Computed values

Compound, Space group, Case, Theory, Remark, Result, measured
TaVB3, Cmcm, "neutral B-on-V antisite, 50-atom cell, from the pure elements", MS-PBEl, doubtful: it includes the strain energy of another functional's geometry, formation energy 4.8 eV, -
orthorhombic Zn3Ag4, Cmmm, "point defect v_{Zn}^×, 28 atoms/cell", PBEsol, -, density of states within about 0.4 eV of the Fermi level 0.302 states/eV per atom, -
(11-20)-oriented rhombohedral Ni3CoFe surface, R3m, 4.9 Å thick film, PBEsol+DMFT, -, largest lasting moment of a d shell in the paramagnet 2.727 μB; largest instantaneous moment of a d shell 2.883 μB, -
(100)-oriented tetragonal Cu3Ni4 surface, I4/mmm, 3.7 Å thick film, EAM (force field), -, surface energy 2.9 J/m2, -
monoclinic Mo2Nb6Ta, C2/m, -, PBEsol, -, bulk modulus 203 GPa, -
trigonal Sn4HfS2Se8, P3m1, -, HSE06+D3(BJ), doubtful: it includes the strain energy of another functional's geometry, formation energy -0.7 eV/atom, -
(100)-oriented monoclinic VCaAs2O8 surface, C2/m, 4.0 Å thick film, PBEsol, -, largest spin moment on one atom 0.107 μB, -
cubic Cu4IrHf, F-43m, "point defect Nb_{Hf}, substituted fraction x = 1/4", BEEF-vdW, -, density of states within about 0.4 eV of the Fermi level 0.570 states/eV per atom, -
MnNiSn, F-43m, "(110) surface, 10.2 Å film", r²SCAN, -, mean distance to the nearest neighbour 2.498 Å; distance between the film's outermost nuclei 8.366 Å; shortest distance between two atoms 2.462 Å, -
monoclinic AuPd8Fe2, C2/m, -, PBEsol, -, lowest optical phonon at the zone centre (negative if imaginary) 98.52 cm⁻¹, -
tetragonal PdMnNb2, P4/mmm, -, PBEsol, -, bulk modulus 213 GPa, -
(11-20)-oriented trigonal Hf2CN4 surface, P-3m1, 8.8 Å thick film, mTASK, -, ionization energy 4.7 eV, -
B20 CoGe, -, -, r²SCAN, -, lattice constant a 4.579 Å; density 9.104 g/cm³; mean distance to the nearest neighbour 2.357 Å; mean distance from Co to its 13 nearest neighbours 2.619 Å, "a = 4.637 Å (cubic B20 (FeSi type), powder, earlier published value); CoGe (Ni3Sn4 type, C2/m): density 8.24 g/cm³ (pycnometric)"
rhombohedral TaLaBa2O6, R-3, "point defect Sr_{Ta}, substituted fraction x = 1/4", MACE-MPA-0+D3(BJ) (machine-learned potential), -, substitution energy 8.5 eV, -
monoclinic RuLiO3, C2/m, -, N12, -, volume 10 Å³/atom, -
(001)-oriented orthorhombic In2ZnSc surface, Cmcm, 5.0 Å thick film, r²SCAN, -, work function 3.9 eV, -
Sc12TiIn3, P4/mmm, "neutral Sc-on-In antisite (site 2 of 2), 32-atom cell", r2SCAN+rVV10, -, density of states within about 0.4 eV of the Fermi level 1.360 states/eV per atom, -
Sc4AgZn2Al, R-3m, "neutral Sc-on-Al antisite, 32-atom cell, from the pure elements", HSE06, doubtful: it includes the strain energy of another functional's geometry, formation energy 2.0 eV, -
(001)-oriented VLiSi2O6 pyroxene surface, -, 9.9 Å thick film, SevenNet-0 (machine-learned potential), -, surface energy 1.1 J/m2, -
tetragonal Rh12Zr3Sc, P4/mmm, "point defect v_{Rh}^× (site 1 of 5), 32-site supercell, all Δμ = 0 relative to the elemental phases", r²SCAN, -, formation energy 2.2 eV, -
(10-10)-oriented hexagonal Bi2ZnSr6 surface, P-62m, 22.9 Å thick film, PBEsol, -, mean distance to the nearest neighbour 3.382 Å; distance between the film's outermost nuclei 21.45 Å; shortest distance between two atoms 3.268 Å, -
cubic GaRuMnNb, F-43m, -, PBEsol, -, lattice constant a 6.035 Å; density 9.627 g/cm³; mean distance to the nearest neighbour 2.613 Å; mean distance from Ga to its 8 nearest neighbours 2.613 Å, -
tetragonal MoTi2, I4/mmm, -, PBEsol, -, density of states within about 0.4 eV of the Fermi level 1.502 states/eV per atom, -
AgInTe2, I-42d, "Hf substituting for In, 1 in 8", HSE06, doubtful: it includes the strain energy of another functional's geometry, substitution energy 0.4 eV, -